Calculated properties

Crystal, Symmetry, System, Method, Remark, Computed bandgap energy [eV], lab value
SnGeO4, "Cmmm, orthorhombic", -, HSE06@PBE, -, 2.76, -
PbHfO3, R3m, "+2% biaxial strain in the (0001) plane, other dimensions held", hybrid DFT (HSE06), -, 4.14, "unstrained PbHfO3 (perovskite, Pbam): band gap 3.4 eV (optical measurement)"
Al2B3N4Sb, Cm, at 4.5 GPa, DFT-LDA, -, 0.00, -
BiAlFe6N2, "Fm-3m, cubic", -, hybrid DFT (HSE06), -, 0.00, -
WHg2O4, "C2/c, monoclinic", -, PBE0@PBE, -, 3.33, -
ScB3P4, "Amm2, orthorhombic", -, GFN1-xTB (tight binding), -, 0.00, -
CdZn3Se4, P-43m, -0.8% biaxial strain in the (001) plane, AM05, -, 1.27, "CdZn3Se4 (alloy, F-43m): band gap 2.46 eV (film, 15 K, photoluminescence)"
GeBiSbTe4, -, "sheet, +1% uniaxial strain in its plane, at right angles to a shortest lattice vector", DFT (PBEsol), -, 0.24, -
CsPbFBr2, P4/mmm, "-2.25% uniaxial strain along [110], other dimensions held", DFT-LDA, -, 1.30, -
LiS, "P6_3/mmc, hexagonal", -, hybrid DFT (HSE06), -, 2.12, -
Nb2HfCN2, "P3m1, trigonal", +2% (11-20) biaxial strain, DFT (PBE), -, 0.00, -
Bi3GaIn2, "C222, orthorhombic", -0.8% (100) biaxial strain, DFT (PBEsol), -, 0.00, -
In2PAs, P-4m2, +1% biaxial strain in the (110) plane, DFT (r2SCAN), -, 0.20, -
GaIn3Se3S, "P3m1, trigonal", -1.5% (0001) biaxial strain, DFT-LDA, -, 0.59, -
Cu3NaO2, "R-3m, rhombohedral", -, GW (G₀W₀@PBE), -, 2.51, -
Hf2SiGe3N8, "Cm, monoclinic", -, HSE06@PBE, -, 2.35, -
CoRhNiAl3, P4mm, -, DFT (r2SCAN), -, 0.00, -
Zr3Si3N8, "Pm, monoclinic", in the unit cell of Ge3Si3N8, DFT (PBEsol), -, 1.82, -
ScInN2, R-3m, "+3% uniaxial strain along [0001], other dimensions held", DFT (PBEsol), -, 1.63, -
ScSbTe3, "Cc, monoclinic", -, DFT (PBE), -, 0.59, -
InGa2N2Sb, P3m1, -, WC, -, 0.00, -
HgCd7S8, "Cm, monoclinic", -, DFT-LDA, -, 0.92, -
SbAlPAs, P3m1, -, hybrid DFT (HSE06), -, 0.42, -
Sn3TiS7Se, "P3m1, trigonal", -, DFT (PBE), doubtful: the gap is so narrow that the bands may be crossed or inverted, 0.09, -